formula, space group, theory, remark, result, experiment
CaCoRuGe2, I-4m2, r2SCAN, "metallic, and in good metals electrons carry most of the heat", κel at 300 K from the Wiedemann–Franz relation 26 W/m·K; B/G ratio 1.86; longitudinal sound velocity vL 5.17 km/s; vt 2.89 km/s; mean acoustic wave velocity 3.22 km/s; T_Debye 372 K; minimum lattice thermal conductivity 0.92 W/m·K, -
Ti-V-Rh compound Ti4VRh3, I4/mmm, r2SCAN, "metallic, and in good metals electrons carry most of the heat", κel at 300 K from the Wiedemann–Franz relation 24 W/m·K; B/G ratio 2.76; longitudinal sound velocity vL 6.07 km/s; vt 3.00 km/s; mean acoustic wave velocity 3.37 km/s; T_Debye 411 K; minimum lattice thermal conductivity 1.1 W/m·K, -
magnesium ruthenium iridium germanide (Mg4RuIrGe2), P-6m2, r2SCAN, "metallic, and in good metals electrons carry most of the heat", κel at 300 K from the Wiedemann–Franz relation 25 W/m·K; B/G ratio 1.84; longitudinal sound velocity vL 5.28 km/s; vt 2.96 km/s; mean acoustic wave velocity 3.30 km/s; T_Debye 379 K; minimum lattice thermal conductivity 0.93 W/m·K, -
LaNiRh, Imma, r2SCAN, "metallic, and in good metals electrons carry most of the heat", κel at 300 K from the Wiedemann–Franz relation 20 W/m·K; B/G ratio 3.96; longitudinal sound velocity vL 4.24 km/s; vt 1.84 km/s; mean acoustic wave velocity 2.08 km/s; T_Debye 239 K; minimum lattice thermal conductivity 0.66 W/m·K, -
Ag, R-3m, r2SCAN, "metallic, and in good metals electrons carry most of the heat", κel at 300 K from the Wiedemann–Franz relation 360 W/m·K; B/G ratio 3.47; longitudinal sound velocity vL 3.72 km/s; vt 1.70 km/s; mean acoustic wave velocity 1.91 km/s; T_Debye 220 K; minimum lattice thermal conductivity 0.59 W/m·K, "Ag (Fm-3m): longitudinal speed of sound = 3600 m/s (typical value), transverse speed of sound = 1.6 km/s (0.99 fine), mean speed of sound = 1.817 km/s (Debye average of CRC Handbook measured speeds), Debye temperature = 225 K (bulk)"
Sr-Sc-Pd-Al compound SrScPd2Al, I-4m2, r2SCAN, "metallic, and in good metals electrons carry most of the heat", κel at 300 K from the Wiedemann–Franz relation 26 W/m·K; B/G ratio 3.32; longitudinal sound velocity vL 4.28 km/s; vt 1.98 km/s; mean acoustic wave velocity 2.23 km/s; T_Debye 238 K; minimum lattice thermal conductivity 0.59 W/m·K, -
Ca-Sc-Pt-Ga compound CaScPt2Ga2, P-3m1, r2SCAN, "metallic, and in good metals electrons carry most of the heat", κel at 300 K from the Wiedemann–Franz relation 31 W/m·K; B/G ratio 2.61; longitudinal sound velocity vL 3.89 km/s; vt 1.96 km/s; mean acoustic wave velocity 2.20 km/s; T_Debye 244 K; minimum lattice thermal conductivity 0.60 W/m·K, -
Sc3Zr2N4, C2/m, r2SCAN, "metallic, and in good metals electrons carry most of the heat", carrier thermal conductivity LσT at 300 K calculated with PBEsol 21 W/m·K; B/G ratio 1.46; longitudinal sound velocity vL 8.16 km/s; vt 4.88 km/s; mean acoustic wave velocity 5.40 km/s; T_Debye 683 K; minimum lattice thermal conductivity 1.8 W/m·K, -
thulium nickel phosphide (TmNi4P2), P4_2/mnm, r2SCAN, "metallic, and in good metals electrons carry most of the heat", κel at 300 K from the Wiedemann–Franz relation 16 W/m·K; B/G ratio 2.22; longitudinal sound velocity vL 5.83 km/s; vt 3.10 km/s; mean acoustic wave velocity 3.46 km/s; T_Debye 444 K; minimum lattice thermal conductivity 1.2 W/m·K, -
L10 MnIr, P4/mmm, r2SCAN, "metallic, and in good metals electrons carry most of the heat", carrier thermal conductivity LσT at 300 K calculated with PBEsol 78 W/m·K; B/G ratio 1.50; longitudinal sound velocity vL 5.31 km/s; vt 3.15 km/s; mean acoustic wave velocity 3.49 km/s; T_Debye 436 K; minimum lattice thermal conductivity 1.1 W/m·K, -
RuDyAsO, P4/nmm, r2SCAN, "metallic, and in good metals electrons carry most of the heat", κel at 300 K from the Wiedemann–Franz relation 26 W/m·K; B/G ratio 2.21; longitudinal sound velocity vL 4.56 km/s; vt 2.42 km/s; mean acoustic wave velocity 2.70 km/s; T_Debye 318 K; minimum lattice thermal conductivity 0.82 W/m·K, -
Sr-Ta-Ir compound SrTaIr, P4/nmm, r2SCAN, "metallic, and in good metals electrons carry most of the heat", κel at 300 K from the Wiedemann–Franz relation 39 W/m·K; B/G ratio 1.84; longitudinal sound velocity vL 3.23 km/s; vt 1.81 km/s; mean acoustic wave velocity 2.02 km/s; T_Debye 204 K; minimum lattice thermal conductivity 0.44 W/m·K, -
ordered Ba0.5Sr0.5Au, P4/mmm, r2SCAN, "metallic, and in good metals electrons carry most of the heat", κel at 300 K from the Wiedemann–Franz relation 33 W/m·K; B/G ratio 2.36; longitudinal sound velocity vL 2.69 km/s; vt 1.40 km/s; mean acoustic wave velocity 1.56 km/s; T_Debye 150 K; minimum lattice thermal conductivity 0.32 W/m·K, -
Sr2CuIn3, Cm, r2SCAN, "metallic, and in good metals electrons carry most of the heat", κel at 300 K from the Wiedemann–Franz relation 12 W/m·K; B/G ratio 1.78; longitudinal sound velocity vL 3.56 km/s; vt 2.02 km/s; mean acoustic wave velocity 2.24 km/s; T_Debye 222 K; minimum lattice thermal conductivity 0.46 W/m·K, -
Ta-V-W compound TaV4W, F-43m, r2SCAN, "metallic, and in good metals electrons carry most of the heat", κel at 300 K from the Wiedemann–Franz relation 62 W/m·K; B/G ratio 2.46; longitudinal sound velocity vL 5.75 km/s; vt 2.95 km/s; mean acoustic wave velocity 3.31 km/s; T_Debye 404 K; minimum lattice thermal conductivity 1.1 W/m·K, -
WMoRuRh, Pmmm, r2SCAN, "metallic, and in good metals electrons carry most of the heat", κel at 300 K from the Wiedemann–Franz relation 73 W/m·K; B/G ratio 2.13; longitudinal sound velocity vL 6.03 km/s; vt 3.24 km/s; mean acoustic wave velocity 3.61 km/s; T_Debye 440 K; minimum lattice thermal conductivity 1.2 W/m·K, -
Gd-Zn-Sn compound GdZnSn2, P4/nmm, r2SCAN, "metallic, and in good metals electrons carry most of the heat", carrier thermal conductivity LσT at 300 K calculated with PBEsol 23 W/m·K; B/G ratio 1.71; longitudinal sound velocity vL 3.78 km/s; vt 2.17 km/s; mean acoustic wave velocity 2.41 km/s; T_Debye 250 K; minimum lattice thermal conductivity 0.55 W/m·K, -
Sc6Ru5Ag, Immm, r2SCAN, "metallic, and in good metals electrons carry most of the heat", κel at 300 K from the Wiedemann–Franz relation 87 W/m·K; B/G ratio 2.44; longitudinal sound velocity vL 5.44 km/s; vt 2.80 km/s; mean acoustic wave velocity 3.14 km/s; T_Debye 365 K; minimum lattice thermal conductivity 0.94 W/m·K, -
Y-Ru-In compound Y4Ru3In, P4/mmm, r2SCAN, "metallic, and in good metals electrons carry most of the heat", κel at 300 K from the Wiedemann–Franz relation 49 W/m·K; B/G ratio 2.43; longitudinal sound velocity vL 4.57 km/s; vt 2.36 km/s; mean acoustic wave velocity 2.64 km/s; T_Debye 284 K; minimum lattice thermal conductivity 0.67 W/m·K, -
BaRu2Ge2, Fddd, r2SCAN, "metallic, and in good metals electrons carry most of the heat", κel at 300 K from the Wiedemann–Franz relation 10 W/m·K; B/G ratio 2.67; longitudinal sound velocity vL 4.57 km/s; vt 2.28 km/s; mean acoustic wave velocity 2.56 km/s; T_Debye 274 K; minimum lattice thermal conductivity 0.66 W/m·K, -
nickel platinum silicide (Ni3PtSi2), P4mm, r2SCAN, "metallic, and in good metals electrons carry most of the heat", κel at 300 K from the Wiedemann–Franz relation 46 W/m·K; B/G ratio 3.14; longitudinal sound velocity vL 5.60 km/s; vt 2.65 km/s; mean acoustic wave velocity 2.98 km/s; T_Debye 388 K; minimum lattice thermal conductivity 1.2 W/m·K, -
Nb-Pd-Ga compound NbPd6Ga, P4/mmm, r2SCAN, "metallic, and in good metals electrons carry most of the heat", carrier thermal conductivity LσT at 300 K calculated with PBEsol 28 W/m·K; B/G ratio 2.36; longitudinal sound velocity vL 5.21 km/s; vt 2.71 km/s; mean acoustic wave velocity 3.03 km/s; T_Debye 366 K; minimum lattice thermal conductivity 0.97 W/m·K, -
indium sulfide (In3S4), Fd-3m, r2SCAN, "metallic, and in good metals electrons carry most of the heat", κel at 300 K from the Wiedemann–Franz relation 5.0 W/m·K; B/G ratio 5.44; longitudinal sound velocity vL 4.05 km/s; vt 1.56 km/s; mean acoustic wave velocity 1.77 km/s; T_Debye 182 K; minimum lattice thermal conductivity 0.48 W/m·K, -
TiBe, Pm-3m, r2SCAN, "metallic, and in good metals electrons carry most of the heat", κel at 300 K from the Wiedemann–Franz relation 33 W/m·K; B/G ratio 1.57; longitudinal sound velocity vL 8.00 km/s; vt 4.69 km/s; mean acoustic wave velocity 5.20 km/s; T_Debye 667 K; minimum lattice thermal conductivity 1.8 W/m·K, -
calcium scandium aluminum oxide (CaSc2AlO), P4/mmm, r2SCAN, "metallic, and in good metals electrons carry most of the heat", κel at 300 K from the Wiedemann–Franz relation 23 W/m·K; B/G ratio 1.38; longitudinal sound velocity vL 7.42 km/s; vt 4.50 km/s; mean acoustic wave velocity 4.98 km/s; T_Debye 562 K; minimum lattice thermal conductivity 1.3 W/m·K, -
Ca-Mg-Pt-Al compound CaMgPt2Al2, P-3m1, r2SCAN, "metallic, and in good metals electrons carry most of the heat", κel at 300 K from the Wiedemann–Franz relation 53 W/m·K; B/G ratio 2.07; longitudinal sound velocity vL 4.20 km/s; vt 2.27 km/s; mean acoustic wave velocity 2.54 km/s; T_Debye 283 K; minimum lattice thermal conductivity 0.68 W/m·K, -
Mg-Pd-Au compound MgPd4Au3, I4/mmm, r2SCAN, "metallic, and in good metals electrons carry most of the heat", κel at 300 K from the Wiedemann–Franz relation 180 W/m·K; B/G ratio 3.34; longitudinal sound velocity vL 3.99 km/s; vt 1.85 km/s; mean acoustic wave velocity 2.08 km/s; T_Debye 246 K; minimum lattice thermal conductivity 0.68 W/m·K, -
TiRh2Al3, P4/mmm, r2SCAN, "metallic, and in good metals electrons carry most of the heat", κel at 300 K from the Wiedemann–Franz relation 40 W/m·K; B/G ratio 1.71; longitudinal sound velocity vL 6.67 km/s; vt 3.83 km/s; mean acoustic wave velocity 4.25 km/s; T_Debye 522 K; minimum lattice thermal conductivity 1.4 W/m·K, -
Al2Sc6CO, Fm-3m, r2SCAN, "metallic, and in good metals electrons carry most of the heat", κel at 300 K from the Wiedemann–Franz relation 29 W/m·K; B/G ratio 1.24; longitudinal sound velocity vL 8.13 km/s; vt 5.06 km/s; mean acoustic wave velocity 5.58 km/s; T_Debye 641 K; minimum lattice thermal conductivity 1.5 W/m·K, -
Sr2PdGa3, Pmm2, r2SCAN, "metallic, and in good metals electrons carry most of the heat", κel at 300 K from the Wiedemann–Franz relation 21 W/m·K; B/G ratio 2.25; longitudinal sound velocity vL 3.82 km/s; vt 2.02 km/s; mean acoustic wave velocity 2.26 km/s; T_Debye 229 K; minimum lattice thermal conductivity 0.51 W/m·K, -
Sc2ZrGaC, P4/mmm, r2SCAN, "metallic, and in good metals electrons carry most of the heat", carrier thermal conductivity LσT at 300 K calculated with PBEsol 24 W/m·K; B/G ratio 1.24; longitudinal sound velocity vL 7.12 km/s; vt 4.44 km/s; mean acoustic wave velocity 4.89 km/s; T_Debye 557 K; minimum lattice thermal conductivity 1.3 W/m·K, -
La3P2S, P-3m1, r2SCAN+rVV10, "metallic, and in good metals electrons carry most of the heat", "electronic part of the thermal conductivity (WF law, r2SCAN, 300 K) 33 W/m·K; B/G ratio 1.70; longitudinal sound velocity vL 5.22 km/s; vt 3.00 km/s; mean acoustic wave velocity 3.33 km/s; T_Debye 331 K; minimum lattice thermal conductivity 0.70 W/m·K", -